compound; symmetry; system; theory; remark; result; measured
C₁₀H₁₀Br₆IN₂P; No. 12; -; DFT (LDA); doubtful; directional harmonic mean hole mass ⟨1/mh*⟩⁻¹ 1.289 m_0; -
Hf4AuCuC2; P-6m2; -; WC; -; density of states within about 0.2 eV of the Fermi energy 0.719 states/eV per atom; -
KLuO2; P63/mmc; at 10 GPa; DFT-HSE06; -; "a 3.305 Å; length of lattice vector c 11.96 Å; theoretical density 7.222 g cm⁻³; average nearest-neighbour interatomic distance 2.332 Å"; -
Ta₃Zn₂O₈; No. 12; -; DFT-r2SCAN; -; "theoretical density 8.491 g cm⁻³; average nearest-neighbour interatomic distance 1.987 Å; a 10.34 Å; unit cell dimension b 5.870 Å; length of lattice vector c 5.298 Å; lattice angle β of the conventional cell 102.8 °"; -
sphalerite-type CdSe; -; +0.8% biaxial strain in the (110) plane; evGW0@r2SCAN; -; calculated smallest valence-to-conduction band gap at the same k-point 1.575 eV; unstrained CdSe (sphalerite, F-43m): band gap = 1.7 eV (300 K, direct)
Cu2MnGa; Fm-3m; spins up-up-down-down; DFT-r2SCAN; doubtful; energy difference ΔE with respect to the FM-initialised solution 74.58 meV per Mn atom; -
AuCs₅O₂Te; No. 123; -; SevenNet-l3i5 (machine-learned potential); -; bulk modulus B 16 GPa; -
Co₂Sr₂O₅; No. 123; -; DFT-PBEsol; doubtful; volume per atom 11.8 Å³/atom; Co2Sr2O5 (Ima2): volume = 13.36 Å³/atom (diffraction)
CuBS₂; No. 4; -; DFT-HSE06; -; volume per atom 16.2 Å³/atom; -
CsGeSbI6; P312; -; DFT-HSE06; -; "calculated smallest valence-to-conduction band gap at the same k-point 3.153 eV; Voigt–Reuss–Hill shear modulus 3.57 GPa; E_Hill 9.46 GPa; elastic stiffness coefficient c11 17.56 GPa; elastic stiffness coefficient c12 8.68 GPa; elastic stiffness coefficient c13 6.45 GPa"; -
ReNa₃O₄; No. 44; -; HSEsol; doubtful; electron band mass 4.74 m_0; -
Bi₁₀NbTiLa₆; No. 162; -; N12; -; density of states within about 0.4 eV of the Fermi energy 0.701 states/eV per atom; -
Fe3Sn; P63/mmc; on the lattice of Fe3Ga; MS-PBEl; -; magnetization M 1.59 Bohr magnetons per atom; Fe3Sn (P63/mmc): net moment = 1.7 μB/atom (at 2 K, by SQUID magnetometry, on a single crystal)
InFe₂N; No. 194; -; PBEsol+DMFT; -; calculated energy band gap 0.00 eV; -
Sr₂Cs₂PAs; No. 99; -; DFT (LDA); -; volume per atom 36.9 Å³/atom; -
UNi5; F-43m; +2% biaxial strain in the (001) plane; B3LYP+SOC; -; volume per atom 13.3 Å³/atom; -
C₁₈H₁₀Cl₂N₂O₄; No. 14; at 2 GPa; PET-MAD-S 1.6+D3(BJ) (machine-learned potential); -; lowest zone-centre optic mode frequency (negative when imaginary) 50.36 cm⁻¹; -
MnBeS₂; No. 122; at 4.5 GPa; PBEsol+SOC; -; magnetization M 0.00 Bohr magnetons per atom; -
Na₂GeMoN₄; No. 82; -; DFT (LDA); -; volume per atom 13.7 Å³/atom; -
TaGe2; P6222; -; DFT-HSE06; -; formation energy from the elements -0.28 eV atom⁻¹; -
MoCsSO₆; No. 149; -; DFT-r2SCAN; -; "a 4.957 Å; length of lattice vector c 6.664 Å; theoretical density 4.179 g cm⁻³; average nearest-neighbour interatomic distance 1.866 Å"; -
SnHgSeTe; No. 186; at 4.5 GPa; r2SCAN+rVV10; -; volume per atom 28.8 Å³/atom; -
GaPt₆Nb; No. 123; -; DFT-PBEsol; -; formation energy from the elements -0.59 eV atom⁻¹; -
RuSi; No. 225; -; rSCAN; -; density of states within about 0.2 eV of the Fermi energy 0.372 states/eV per atom; -
Sn₄GaMg₃; No. 47; +0.5% biaxial strain in the (001) plane; DFT-r2SCAN; -; distance from Ga to its farthest first-shell neighbor 3.230 Å; -
ScLaO₂Se; No. 63; -; DFT-HSE06; -; formation energy from the elements -3.21 eV atom⁻¹; -
Ir₃PtZr₂Si₄; No. 115; on the lattice of Zr2PtNi3Si4; DFT-r2SCAN; -; "elastic stiffness coefficient c33 483.5 GPa; elastic stiffness coefficient c44 82.54 GPa; Poisson's ratio (Hill) 0.388; longitudinal sound velocity vl (polycrystalline) 6.077 km/s; transverse sound velocity vt of the polycrystalline aggregate 2.596 km/s; θD from elastic constants 361.5 K"; -
SrTiP2O8; P-3m1; -; DFT-PBEsol; -; electron band mass 1.01 m_0; -
Mo₁₃Nb₃; No. 38; at 20 GPa; HISS; -; density of states within about 0.4 eV of the Fermi energy 0.392 states/eV per atom; -
TaCsF₆; No. 148; on the lattice of TlTaF6; DFT-PBEsol; -; "elastic stiffness coefficient c11 1.62 GPa; elastic stiffness coefficient c12 -0.63 GPa; elastic stiffness coefficient c13 0.47 GPa; elastic stiffness coefficient c33 3.48 GPa; elastic stiffness coefficient c44 2.41 GPa"; -
TaLuSe₄; No. 13; -; HSE12s; -; calculated energy band gap 1.14 eV; -
Mo₂MnMgO₈; No. 3; -; SCAN0; -; highest spin magnetic moment among all atomic sites 4.572 μ_B; -